DFT results

According to r2SCAN0, Pb3HgTe4 in R3m has a calculated bandgap of 1.61 eV.
At the DFT-PBEsol level, B3Sb2As in Imm2, #44 shows a conduction-band effective mass of 0.30 mₑ.
According to r2SCAN+rVV10, hexagonal YAlO3 has a conduction-band effective mass of 0.41 mₑ.
According to DFT-HSE06, the magnesium indium aluminum oxide MgInAlO4 in R3m, #160 (under uniaxial strain of -1% in the [1-100] direction) has a calculated bandgap of 4.30 eV.
At the HSE06@PBE level, an atomically thin sheet of molybdenum chloride MoCl3 (in-plane strain: +1.2%, biaxial) shows a maximum atom-resolved spin moment of 0.776 Bohr magnetons.
At the WC level, wurtzite GaP in P63mc shows a calculated smallest direct gap of 1.258 eV. When GaP (P63mc) is measured, the band gap is 2.19 eV (nanostructure, film, 10 K, photoluminescence excitation).
According to GFN1-xTB (tight binding), Ga6AsN5 in P31m, #157 (+1.6% (0001) biaxial strain) has a strain energy per atom of 4.075 meV/atom and a mean in-plane stress σ∥ (positive = tensile) of 2.774 GPa.
At the DFT (LDA) level, the indium gold sulfide InAuS3 in Cc, #9 (+1.5% (001) biaxial strain) shows a conduction-band effective mass of 0.73 mₑ.
At the DFT-r2SCAN level, MgZnO2 in R3m (+2.4% biaxial strain in the (0001) plane, other dimensions held) shows an average nearest-neighbour interatomic distance of 1.993 angstrom, a distance from zinc to the closest atom in its first coordination shell of 1.989 angstrom and a maximum distance from Zn to its first-shell neighbors of 2.016 angstrom.
According to DFT-PBE, the scandium vanadium silicide ScVSi2 in Pmma, #51 (7.5 GPa) has a V/N of 14.4 A^3/atom.
At the PBE+D3(BJ) level, TiSnSe4 in P3m1 shows a ΔHf of -0.69 eV atom⁻¹.
According to DFT-PBEsol, GaAlB2N4 in Cm has a V/N of 8.3 A^3/atom.
At the DFT (LDA) level, In2GeSiO7 in Cm, #8 shows a ΔHf of -2.22 eV atom⁻¹.
At the PET-OMAD-S (machine-learned potential) level, HfNbC2 in P4/mmm shows a stiffness matrix element C44 of 123.4 GPa.
At the DFT (LDA) level, ordered Ga0.25In0.75P0.25Sb0.5As0.25 in Pm, #6 shows a V/N of 28.3 A^3/atom.
At the DFT-PBEsol level, the hafnium tin oxide HfSn3O8 in Pmmm, #47 (+4.5% (010) biaxial strain) shows a maximum distance from Sn to its first-shell neighbors of 2.182 angstrom and a strain perpendicular to the (010) plane of -1.775 %.